* Ag2 Pb1 S2 Se2 Sn1 (space group C2, No. 5): DFT-PBEsol average volume per atom 25 Å3/atom
* BaMgOS (space group P63mc): hybrid DFT (HSE06) (remark: without LO-TO splitting) highest optical phonon frequency at Γ 651 cm-1
* B2 YIr (space group Pm-3m): WC average volume per atom 19 Å3/atom [experiment: volume = 19.65 Å³/atom (diffraction)]
* CuAgGa2S2Se2 (space group P1): DFT (r2SCAN) CBM effective mass 0.13 m_e
* Ge1 Rh1 Ti1 (space group P6_3/mmc, No. 194): DFT (r2SCAN) average volume per atom 15 Å3/atom
* Ba1 F1 Na1 Se1 (space group P4/nmm, No. 129), in the NaBaTeF lattice: N12 lowest Γ-point phonon frequency excluding acoustic modes (imaginary reported as negative) 15.76 cm-1, mean high-frequency relative permittivity 4.023, orientationally averaged refractive index in the long-wavelength limit 2.006, birefringence Δn (ne − no) -0.114
* Cs2 I6 Lu1 Na1 (space group Fm-3m, No. 225): DFT-PBEsol (remark: doubtful) orientationally averaged effective hole mass (harmonic average) 0.928 m_e
* CaCu5-type SrPt5, under biaxial strain of +2.4% in the (10-10) plane, other dimensions fixed: CHGNet 0.3.0 (machine-learned potential) energy difference ΔE with respect to the unstrained lattice 22.20 meV per atom, average in-plane stress (tensile positive) 7.518 GPa
* Sr2PbO4 (space group I4/mmm): hybrid DFT (HSE06) E_form -2.0 eV/atom [experiment: Sr2PbO4 (Pbam): formation enthalpy = -1565 kJ/mol (powder, 298.15 K, isoperibol solution calorimetry in 6M HCl)]
* Si2 V1 (space group Fm-3m, No. 225): hybrid DFT (HSE06) (remark: doubtful: it includes the strain energy of another functional's geometry) ΔE relative to P6422 804.0 meV per atom
* Hf2ZrSe2Te4 (space group P3m1), +1.6% uniaxial strain along [11-20], other dimensions held: rVV10 (remark: without LO-TO splitting) highest optical phonon frequency at Γ 218 cm-1
* ordered BeSe0.25Te0.75 (space group P-4m2, No. 115): mBEEF E_form -0.6 eV/atom
* wurtzite CdSe (space group P6_3mc, No. 186): r2SCAN0 calculated minimum direct band gap 2.489 eV [experiment: band gap = 1.8 eV (295 K)]
* Ir1 La1 Pt1 (space group Imma, No. 74): DFT (r2SCAN) (remark: without LO-TO splitting) highest optical phonon frequency at Γ 199 cm-1
* Cl1 Te1 V1 (space group C2/m, No. 12): r2SCAN+D3(BJ) E_form -0.9 eV/atom
* F1 H3 Sr2 (space group Pn-3m, No. 224): DFT (r2SCAN) average volume per atom 17 Å3/atom
* ordered In0.4Al0.6P0.6As0.4 (space group R3m, No. 160): PET-OMAD-S (machine-learned potential) average volume per atom 23 Å3/atom
* RbIrSe2 (space group R3m): DFT-PBEsol (remark: without LO-TO splitting) highest optical phonon frequency at Γ 219 cm-1
* SrSiAsP (space group I212121): r2SCAN+D3(BJ) average volume per atom 24 Å3/atom
* Br1 F1 O1 Sn2 (space group Cmme, No. 67), applied [010]–[001] shear of +3.6%: DFT (r2SCAN) mean NN distance 2.408 Å, min. Sn–1NN distance 2.235 Å, first-shell Sn bond distance (max.) 2.654 Å
* As3 B5 P1 Sb1 (space group R3m, No. 160): DFT-PBEsol average volume per atom 14 Å3/atom
* ordered Zr1.5Ti0.5InC (space group P3m1, No. 156): DFT-PBEsol lowest Γ-point phonon frequency excluding acoustic modes (imaginary reported as negative) 64.92 cm-1, phonon-limited in-plane resistivity ρab at room temperature 10.43 μΩ-cm, c-axis ρe-ph at room temperature 60.34 μΩ-cm, electron MFP at room temperature 14.87 nm
* In1 La1 S2 (space group R3m, No. 160): hybrid DFT (HSE06) cell length a 4.248 Å, c lattice constant 22.62 Å, density 4.477 g/cm3, mean NN distance 2.939 Å
* Ge3Se4O2 (space group P1), +1.2% biaxial strain in the (010) plane: evGW0@PBEsol calculated minimum direct band gap 2.715 eV